| crystal | symmetry | system | theory | remark | result | lab value |
|---|---|---|---|---|---|---|
| Ag₃PSe₄ | #121 | Au substitutional on Ag (site 1 of 2), 1 in every 12 substituted | HSE06 | - | computed max. energy gap near EF 0.946 eV; computed E_gap (HOMO-LUMO) 0.946 eV | - |
| AgNCO | #63 | - | PBEsol | - | computed max. energy gap near EF 1.816 eV; computed E_gap (HOMO-LUMO) 1.816 eV | optical gap 4.0 eV (optical) |
| Ru₅Pt₇ | #8 | neutral missing Pt atom (site 4 of 7), Pt-rich environment, 36 atoms per supercell | r2SCAN | - | formation energy E_f 1.59 eV | - |
| Ti₂TaRuAl₄ | #25 | neutral missing Al atom (site 1 of 4), 32-atom supercell | HSE03 | - | DOS near EF (about ±0.4 eV) 0.546 states/eV per atom | - |
| Sc₃In₃Ga₂N₈ | #8 | - | GW (G₀W₀@PBE) | - | computed max. energy gap near EF 1.768 eV; computed E_gap (HOMO-LUMO) 1.768 eV | - |
| NaFeS2O8 | C2/m | neutral S vacancy, 36-atom cell, from the pure elements | r2SCAN | not the ground state | formation energy E_f 8.63 eV | - |
| La₂Pd₄GeAs₃ | #115 | neutral missing Pd atom (site 3 of 3), 30-atom supercell | N12 | - | DOS near EF (about ±0.4 eV) 0.514 states/eV per atom | - |
| MgScNi | #123 | (110)-oriented surface, t_film = 6.7 Å | r2SCAN | - | DOS near EF (about ±0.2 eV) 0.646 states/eV per atom | - |
| ZrS₂ | #227 | (001)-oriented surface, t_film = 5.1 Å | r2SCAN | - | IP 6.25 eV | ZrS2 (P-3m1): ionisation energy 6.9 eV (single crystal, (001) face, photoemission threshold) |
| MgZn₄O₅ | #71 | (010)-oriented surface, t_film = 6.4 Å | PBEsol | - | surface energy γ 0.81 J m-2 | - |
| GaAlAsSb | Pmc21 | (010) surface, 7.2 Å film | WC | doubtful: it includes the strain energy of another functional's geometry | surface energy γ 0.51 J m-2 | - |
| LiTl₄F₅ | #87 | S substitutional on F (2-fold site), 1 in every 15 substituted | PBEsol | - | a-axis length 9.115 Å; unit cell dimension c 4.324 Å; mean dopant-site bond length (CN = 2) 2.426 Å; ΔV_atom/V_atom 1.471 % | - |
| Hf₂TaSe₆ | - | two-dimensional crystal | r²SCAN+SOC | - | work function 5.00 eV | - |
| V₄AlC₂P | #187 | B substitutional on C, 1 in every 8 substituted | HSE06 | - | DOS near EF (about ±0.4 eV) 0.295 states/eV per atom | - |
| LaY₅Al₄ | #123 | (110)-oriented surface, t_film = 10.0 Å | HSE12 | - | computed band gap 0.00 eV | - |
| corundum-type In₂O₃ | #167 | Pd substitutional on In, 1 in every 12 substituted | r2SCAN | - | substitutional energy 4.32 eV | - |
| PbNb2V2O11 | R-3m | - | r2SCAN | - | average volume per atom 15.1 Å3/atom | - |
| La₅Au | #123 | (110)-oriented surface, t_film = 10.5 Å | optPBE-vdW | doubtful: it includes the strain energy of another functional's geometry | surface energy γ 0.83 J m-2 | - |
| Zr2GaN | R-3m | - | r2SCAN | - | elastic stiffness coefficient c33 237.4 GPa; elastic stiffness coefficient c44 90.85 GPa; VRH Poisson's ratio 0.267; longitudinal wave velocity of the polycrystalline aggregate 6.194 km/s; S-wave velocity of the polycrystalline material 3.491 km/s; ΘD (elastic) 458.3 K | - |
| Sn₃GeS₄Se₄ | - | two-dimensional crystal | r2SCAN | - | a-axis length 3.702 Å; b lattice parameter 12.77 Å; out-of-plane distance between the outermost atoms 3.326 Å | - |
| KLiMnCl₆ | #149 | neutral O interstitial defect, 27-atom supercell | PBEsol+DMFT | - | largest persistent d-electron local moment in the paramagnet 3.261 μB; max. d-shell μ_inst 3.474 μB | - |
| BiSeO | #139 | As substitutional on Se, 1 in every 10 substituted | HSE06 | - | computed max. energy gap near EF 0.484 eV; computed E_gap (HOMO-LUMO) 0.000 eV; net spin magnetic moment per cell 1 μB; largest on-site spin moment 0.207 μB | - |
| Cu₂Te₂O₅Cl₂ | #81 | - | LDA+U | not the ground state | computed E_gap (HOMO-LUMO) 1.221 eV | - |
| ZrTiPt₂Si₂ | #115 | Ga substitutional on Si (site 2 of 2), 1 in every 8 substituted | PET-OMat-S (machine-learned potential) | - | substitutional energy 0.16 eV | - |
| HfMoAs | #189 | (101̄0)-oriented surface, t_film = 18.3 Å | r2SCAN | - | computed band gap 0.00 eV | - |
| ZrRhAs | #189 | - | PET-OMat-S (machine-learned potential) | - | Hill shear modulus 69.23 GPa; Hill Young's modulus EH 182.9 GPa; elastic stiffness coefficient c11 257.7 GPa; elastic stiffness coefficient c12 123.0 GPa; elastic stiffness coefficient c13 133.6 GPa; elastic stiffness coefficient c33 239.3 GPa | - |
| InRhF6 | C2/m | - | optB88-vdW | doubtful | electron effective mass m* 2.01 mₑ | - |
| NaAuSe2 | P21/c | (010) surface, 16.7 Å film | HSE06 | - | computed Eg (direct) 0.890 eV | - |
| T′-phase La₂CuO₄ | - | Na substitutional on La, 1 in every 10 substituted | r2SCAN | - | DOS near EF (about ±0.4 eV) 0.623 states/eV per atom | - |
| BaIrPtGa2 | P4/nmm | (100) surface, 10.9 Å film | LDA | - | work function 3.72 eV | - |
| Au₈Al | #12 | neutral missing Au atom (site 1 of 3), Au-rich environment, 27 atoms per supercell | PBEsol | - | formation energy E_f 0.55 eV | - |
| Pd₆Sn₂Si | #189 | - | PET-MAD-S 1.6 (machine-learned potential) | - | softest optical mode frequency at q = 0 (negative if unstable) 77.12 cm^-1 | - |